Simulation summary

Task: estimate the hybrid DFT (HSE06) result for CuLi<sub>2</sub>O<sub>2</sub> (Immm, No. 71).
Answer: total magnetic moment per atom 0.00 μB/atom
Measurements on it find a saturation moment per atom of 0.198 μB (single crystal, in a saturating field, 1.45 K, pulsed-field magnetization to 60 T).

Task: estimate the DFT (r2SCAN) result for Cd<sub>3</sub>O<sub>14</sub>Sb<sub>5</sub> (P1, No. 1).
Answer: total magnetic moment per atom 0.00 μB/atom

Task: estimate the r²SCAN+rVV10 result for Se2TeU2 (Pnma).
Answer: total magnetic moment per atom 0.00 μB/atom

Task: estimate the DFT (r2SCAN) result for NaLi2VO4 (I-42m).
Answer: total magnetic moment per atom 0.00 μB/atom

Q: What does r²SCAN+U give for Fe2O6TcZn (R3)?
A: The total magnetic moment per atom is 0.30 μB/atom.

Q: What does DFT (r2SCAN) give for antiperovskite CCo<sub>3</sub>Sn?
A: The total magnetic moment per atom is 0.58 μB/atom.

Q: What does DFT (r2SCAN) give for Al6CeCo2 (P4/mmm)?
A: The total magnetic moment per atom is 0.05 μB/atom.

Q: What does DFT (r2SCAN) give for Ba<sub>2</sub>Ni<sub>3</sub>P<sub>6</sub>Si<sub>3</sub> (R32, No. 155)?
A: The total magnetic moment per atom is 0.00 μB/atom.

Q: What does DFT (r2SCAN) give for MgN<sub>2</sub>Zr (P3m1, No. 156)?
A: The total magnetic moment per atom is 0.00 μB/atom.

Q: What does DFT (r2SCAN) give for F<sub>6</sub>HfZn (P312, No. 149)?
A: The total magnetic moment per atom is 0.00 μB/atom.

Task: estimate the DFT (r2SCAN) result for KO<sub>3</sub>Ru (Pm-3m, No. 221).
Answer: total magnetic moment per atom 0.00 μB/atom

Q: What does r²SCAN+rVV10 give for Cu<sub>3</sub>KTe<sub>2</sub> (C2/m, No. 12)?
A: The total magnetic moment per atom is 0.00 μB/atom.

Q: What does DFT (r2SCAN) give for YPt3B (P-6m2)?
A: The total magnetic moment per atom is 0.00 μB/atom.

Task: estimate the r²SCAN+rVV10 result for BaH<sub>3</sub>O<sub>5</sub>Ta (P1, No. 1).
Answer: total magnetic moment per atom 0.00 μB/atom

Q: What does DFT (r2SCAN) give for Au<sub>2</sub>LuZn (Fm-3m, No. 225)?
A: The total magnetic moment per atom is 0.00 μB/atom.

Task: estimate the r²SCAN+rVV10 result for PbSe (Pm-3m).
Answer: total magnetic moment per atom 0.00 μB/atom